DFT (LDA) run on BaLaAl2O6 (Fm-3m) finished: heat of formation = -3.26 eV per atom
r²SCAN+SOC run on WTiC (P-3m1) finished: heat of formation = -0.49 eV per atom
DFT-HSE06 run on SnZnSe2 (Pmmn) (remark: doubtful: it includes the strain energy of another functional's geometry) finished: heat of formation = -0.53 eV per atom
vdW-DF-cx run on ZnWO4 (C2/c) finished: heat of formation = -2.17 eV per atom [measured: ZnWO4 (sanmartinite, P2/c): formation enthalpy = -294.6 kcal/mol, or -2.129 eV/atom (298 K)]
DFT-r2SCAN run on CdMg2ZnSeTe3 (Amm2) finished: heat of formation = -0.84 eV per atom
DFT-r2SCAN run on Ta2HfB6 (P6/mmm) finished: heat of formation = -0.81 eV per atom
DFT-r2SCAN run on TaAgCu4 (F-43m) finished: heat of formation = 0.11 eV per atom
PET-MAD-S 1.6 (machine-learned potential) run on RbNa2BiBr6 (R3) finished: heat of formation = -1.57 eV per atom
DFT (LDA) run on Zn2CuAl (Cmmm) (remark: doubtful: it includes the strain energy of another functional's geometry) finished: heat of formation = -0.01 eV per atom
DFT-HSE06 run on LaMo2Ga2C (P4/mmm) finished: heat of formation = -0.40 eV per atom
optB88-vdW run on GeBi2Te4 (R3m) finished: heat of formation = -0.18 eV per atom [measured: GeBi2Te4 (alloy, R-3m): formation enthalpy = -114 kJ/mol (quantitative DTA)]
DFT-r2SCAN run on Pb2Sn2SeSTe2 (P2/m) finished: heat of formation = -0.44 eV per atom
PET-OMat-S (machine-learned potential) run on InAu2Al (P4/mmm) finished: heat of formation = -0.22 eV per atom
r²SCAN+D3(BJ)-ATM run on BaMgNa2V2O8 (P-3) finished: heat of formation = -2.81 eV per atom
DFT-r2SCAN run on BaSr2Ga4O9 (R32) (remark: doubtful) finished: heat of formation = -2.38 eV per atom
DFT-HSE06 run on CeCuOS (P4/nmm) finished: heat of formation = -2.37 eV per atom
SOGGA run on TiNiGe (P-62m) finished: heat of formation = -0.75 eV per atom
MS-PBEl run on BaZnAl3 (I4mm) finished: heat of formation = -0.26 eV per atom
DFT (LDA) run on GaP (P4_2/mnm) finished: heat of formation = -0.30 eV per atom [measured: GaP (cubic, F-43m): formation enthalpy = -102 kJ/mol, or -0.529 eV/atom]
DFT-PBEsol run on TiRhPt (Imm2) finished: heat of formation = -0.70 eV per atom
DFT-r2SCAN run on Zn5S4Te (P3m1) finished: heat of formation = -0.85 eV per atom
N12 run on IrCo3GeSi3 (R3) finished: heat of formation = -0.75 eV per atom
SevenNet-0 (machine-learned potential) run on YGaO2Se (P4mm) finished: heat of formation = -2.20 eV per atom
PET-OMat-S (machine-learned potential) run on Pt5Sn (C2/m) (remark: doubtful: it relaxed to a cell whose proportions differ from the given one's by over 8%) finished: heat of formation = -0.21 eV per atom